Calculated properties

Within r2SCAN, rubidium strontium ruthenium arsenide (RbSrRu4As4) (P4/mmm) is found to have a volume of 21.4 Å³/atom.

Ti33Ge2Si13 (I422) was studied in r2SCAN, where its volume equals 15.7 Å³/atom.

Within r2SCAN, Zr8CoNi3Pd4Sn8 (I-4m2) is found to have a volume of 20.3 Å³/atom.

lithium scandium magnesium germanide (Li2ScMg15Ge9) (F222) was studied in r2SCAN, where its volume equals 21.4 Å³/atom.

Within LDA, MAB phase Mo2AlB2 is found to have a volume of 10.7 Å³/atom.

Within r2SCAN, intermetallic YbCu2 (Fd-3m) is found to have a volume of 16.5 Å³/atom. Experimentally, YbCu2 (Imma) has a volume of 18.22 Å³/atom (diffraction).

Within HSE06, Cs4GeO4 (C2/c) is found to have a volume of 24.7 Å³/atom.

Within r2SCAN, Nb2FeAl3 (P63/mmc) is found to have a volume of 15.1 Å³/atom.

Ba2Mg2Sb2Te (R-3m) was studied in r2SCAN+rVV10, where its volume equals 35.2 Å³/atom.

Ca2Mg7NiTe9 (R3m) was studied in r2SCAN+rVV10, where its volume equals 26.1 Å³/atom.

Within HSE06, thallium indium oxide (Tl3InO6) (Ia-3) is found to have a volume of 14.2 Å³/atom.

intermetallic Pd6TlBi11 (Cm) was studied in r2SCAN, where its volume equals 25.6 Å³/atom.